DFT results

crystal & space group & system & observed & theory & remark & result \\
\hline
orthorhombic Ta$_{2}$AlGe & Immm, No. 71 & - & - & PW91 & - & density of states within about 0.2 eV of the Fermi level 0.485 states/eV per atom; mean Fermi velocity 5.310 10⁵ m/s \\
rock-salt NbN & - & - & shear modulus 165 GPa (Voigt average of elastic constants measured by neutron scattering), Young's modulus 400 GPa (sound velocity), Poisson's ratio 0.26 (sound velocity) & PBEsol & - & density of states within about 0.2 eV of the Fermi level 0.467 states/eV per atom; mean Fermi velocity 8.352 10⁵ m/s; shear modulus (Hill average) 136.2 GPa; Young's modulus (Hill average) 359.7 GPa; energy relative to the WC type structure 198.2 meV/atom; Poisson's ratio (Hill average) 0.321 \\
trigonal Ru$_{2}$Rh$_{3}$Co$_{3}$ & P3m1, No. 156 & +3% biaxial strain in the (0001) plane & - & WC & - & density of states within about 0.2 eV of the Fermi level 1.298 states/eV per atom; spin polarisation near the Fermi level -22.36 %; largest spin moment on one atom 1.859 μB \\
NaCl-type CuI & - & - & - & LDA & doubtful & density of states within about 0.2 eV of the Fermi level 0.294 states/eV per atom \\
Fe3PdNi2 & C2/m & +1% biaxial strain in the (001) plane & - & PBEsol & - & density of states within about 0.2 eV of the Fermi level 0.845 states/eV per atom; spin polarisation near the Fermi level -59.00 %; largest spin moment on one atom 2.741 μB; energy relative to the unstrained cell 2.222 meV/atom; mean in-plane stress, positive in tension 3.092 GPa \\
orthorhombic ordered Ta$_{0.5}$Nb$_{0.5}$P & Pmm2, No. 25 & +1% uniaxial strain along [100] & - & r2SCAN & - & density of states within about 0.2 eV of the Fermi level 0.162 states/eV per atom \\
Re2Pt2SnSb & R3m & on the lattice of Mn2Pt2SnSb & - & PBEsol & - & density of states within about 0.2 eV of the Fermi level 1.211 states/eV per atom; spin polarisation near the Fermi level 17.30 %; largest spin moment on one atom 1.180 μB \\
rhombohedral GeIn$_{2}$S$_{2}$Te$_{2}$ & R3m, No. 160 & - & - & rVV10 & - & density of states within about 0.2 eV of the Fermi level 0.591 states/eV per atom \\
orthorhombic TiNbSi$_{2}$ & Pmm2, No. 25 & - & - & TPSS & - & density of states within about 0.2 eV of the Fermi level 0.571 states/eV per atom \\
rhombohedral Mo$_{2}$CoPtSi$_{2}$ & R$\bar{3}$m, No. 166 & - & - & PBEsol & - & density of states within about 0.2 eV of the Fermi level 0.831 states/eV per atom \\
Ta2AsP & Imm2 & - & - & RPBE & - & density of states within about 0.2 eV of the Fermi level 0.138 states/eV per atom \\
TiN & - & +2% biaxial strain in the (110) plane & - & LDA (VWN) & - & density of states within about 0.2 eV of the Fermi level 0.423 states/eV per atom; mean Fermi velocity 6.957 10⁵ m/s \\
alpha-Ca & - & -2% uniaxial strain along [001] & - & RPBE & - & density of states within about 0.2 eV of the Fermi level 1.315 states/eV per atom; energy relative to the unstrained cell 0.402 meV/atom; uniaxial stress, positive in tension -0.145 GPa \\
trigonal Ta$_{2}$N & P$\bar{3}$m1, No. 164 & - & - & r2SCAN & - & density of states within about 0.2 eV of the Fermi level 0.368 states/eV per atom; mean Fermi velocity 6.764 10⁵ m/s \\
ZrTiTa2Si4 & Pmm2 & - & - & AM05 & - & density of states within about 0.2 eV of the Fermi level 0.502 states/eV per atom \\
trigonal CuNiSn$_{2}$ & P$\bar{3}$m1, No. 164 & - & - & r²SCAN+rVV10 & - & density of states within about 0.2 eV of the Fermi level 0.382 states/eV per atom; mean Fermi velocity 8.849 10⁵ m/s \\